compound, symmetry, system, lab value, functional, remark, result
AlB2-type BaGa2, -, -, "a = 4.429, c = 5.076 Å (AlB2 type)", DFT (r2SCAN), -, lattice parameter along the a axis 4.411 Å; unit-cell parameter c 5.137 Å
VCoGe, F-43m, -, -, DFT (PBEsol), -, lattice parameter along the a axis 5.446 Å; calculated density 7.503 g cm⁻³; mean nearest-neighbour distance 2.358 Å; mean Ge–neighbor distance (4 nearest neighbors) 2.358 Å
CaAu2AgZn2, P-3m1, "Li on the Zn site, 1-in-12 replacement", -, DFT (r2SCAN), -, lattice parameter along the a axis 4.459 Å; unit-cell parameter c 6.673 Å; average distance from the impurity site to the 7 nearest atoms 2.694 Å; per-atom volume change ΔV/V_0 0.153 %
ordered Sn0.4375Si0.0625Ge0.5, P1, -, -, DFT (r2SCAN), -, lattice parameter along the a axis 4.282 Å; unit-cell edge length b 7.400 Å; unit-cell parameter c 14.65 Å
IrCoPt, I4mm, -, -, DFT (r2SCAN), -, lattice parameter along the a axis 2.698 Å; unit-cell parameter c 11.18 Å
RbEuS2, R-3m, "P on the S site, 1-in-14 replacement", -, DFT (PBEsol), -, lattice parameter along the a axis 4.141 Å; unit-cell parameter c 22.56 Å; average distance from the impurity site to the 3 nearest atoms 2.847 Å; per-atom volume change ΔV/V_0 0.625 %
InGaZnO4, R3m, "Ta substituting for In, 1 in 4", -, DFT (r2SCAN), -, lattice parameter along the a axis 3.330 Å; unit-cell parameter c 25.87 Å; average distance from the impurity site to the 6 nearest atoms 2.033 Å; per-atom volume change ΔV/V_0 1.594 %
Cd2Ge2P3As, C2, -, -, DFT (r2SCAN), -, lattice parameter along the a axis 12.36 Å; unit-cell edge length b 5.795 Å; unit-cell parameter c 5.836 Å; calculated density 4.826 g cm⁻³; mean nearest-neighbour distance 2.405 Å; angle β between the conventional lattice vectors a and c 117.7 deg
CaFe2Si2, I4/mmm, -, a = 3.939 Å (powder X-ray diffraction), DFT (r2SCAN), -, lattice parameter along the a axis 3.852 Å; unit-cell parameter c 10.51 Å
Ba2MnWO6, I4/mmm, "Ta on the W site, 1-in-4 replacement", -, DFT (PBEsol), not the ground state, lattice parameter along the a axis 5.761 Å; unit-cell parameter c 8.062 Å; average distance from the impurity site to the 6 nearest atoms 1.996 Å; per-atom volume change ΔV/V_0 -0.912 %
SnGe2Se2Te, P3m1, "Bi on the Ge site (site 2 of 4), 1-in-12 replacement", -, DFT (r2SCAN), -, lattice parameter along the a axis 4.094 Å; unit-cell parameter c 22.36 Å; average distance from the impurity site to the 6 nearest atoms 3.077 Å; per-atom volume change ΔV/V_0 1.480 %
Cu2CdSnTe4, I-42m, "Mn on the Cd site, 1-in-4 replacement", -, DFT (r2SCAN), -, lattice parameter along the a axis 6.239 Å; unit-cell parameter c 12.34 Å; average distance from the impurity site to the 4 nearest atoms 2.751 Å; per-atom volume change ΔV/V_0 -0.729 %